Calculated properties

compound & space group & case & method & remark & result & experiment \\
\hline
TiPtSi & Pnma & +0.8% biaxial strain in the (001) plane & r²SCAN & - & strain energy 2.161 meV atom⁻¹; mean in-plane stress (negative in compression) 2.811 GPa & - \\
BaSrTi2O6 & I4mm & - & rev-vdW-DF2 & doubtful & hole effective mass (harmonic mean over directions) 1.208 m_e & - \\
MnPtNi$_6$ & P4/mmm, no. 123 & - & LDA & - & density of states within about 0.2 eV of the Fermi energy 1.737 states/eV per atom; spin polarization P close to the Fermi level -14.03 %; largest local magnetic moment (spin contribution) 2.721 μB & - \\
InGaP$_2$ & R3m, no. 160 & under biaxial strain of +1% in the (0001) plane & PBE & - & cell parameter a 4.093 angstrom; c 39.68 angstrom; density ρ 4.266 g/cc; mean nearest-neighbour (NN) spacing 2.454 angstrom; shortest In–X distance (X in the first shell) 2.537 angstrom; maximum distance from In to its first-shell neighbors 2.579 angstrom & - \\
ScCl$_2$ & Fm-3m, no. 225 & - & revPBE & - & density of states within about 0.2 eV of the Fermi energy 1.823 states/eV per atom; mean magnitude of the group velocity on the Fermi surface 1.236 10⁵ m/s & - \\
Li$_2$CaSiO$_4$ & P3$_1$21, no. 152 & under uniaxial strain of +2.4% in the [0001] direction, other dimensions fixed & PBEsol & doubtful & hole effective mass (harmonic mean over directions) 4.360 m_e & - \\
4H-SnS$_2$ & - & - & HSE06@PBE & - & calculated band gap E$_g$ 1.88 eV & band gap 2.22 eV (4-layer polytype, optical absorption) \\
NbW$_2$MoS$_8$ & P3m1, no. 156 & under biaxial strain of -0.8% in the (0001) plane & r2SCAN+rVV10 & doubtful & density of states within about 0.4 eV of the Fermi energy 0.181 states/eV per atom & - \\
Hf$_2$CN & C2/m, no. 12 & under uniaxial strain of -3% in the [100] direction, other dimensions fixed & PET-OMat-S (machine-learned potential) & - & strain energy 15.97 meV atom⁻¹; applied uniaxial stress (σ > 0 for tension) -14.47 GPa & - \\
Na$_2$TaNbO$_6$ & R3, no. 146 & - & MACE-MPA-0 (machine-learned potential) & without LO-TO splitting & top zone-centre optical mode 906 cm^-1 & - \\
Nb$_2$S$_5$ & Pbam, no. 55 & P = 7.5 GPa & PW91 & doubtful: it includes the strain energy of another functional's geometry & enthalpy relative to the I4/mmm phase -541.2 meV atom⁻¹ & - \\
Sc5In2N7 & C2/m & - & PET-OMat-S (machine-learned potential) & - & volume 12.0 Å^3/atom & - \\